First-principles data

We ran LDA on AgIn₂Sb (space group P4/mmm) and found that its volume is 22.9 Å3/atom.
We ran MACE-MPA-0 (machine-learned potential) on Al₄Ti₃Ru (space group P4/mmm) and found that its volume is 15.4 Å3/atom.
We ran PET-OMAD-S (machine-learned potential) on V3WCN2 (space group Imm2) (-1.2% biaxial strain in the (010) plane) and found that its volume is 9.6 Å3/atom.
When PbS (space group Cmcm) (under 2 GPa) is calculated with rev-vdW-DF2, the volume is 24.8 Å3/atom. Experimentally, PbS (Fm-3m) at ambient pressure has a volume of 26.06 Å³/atom (250 K, diffraction).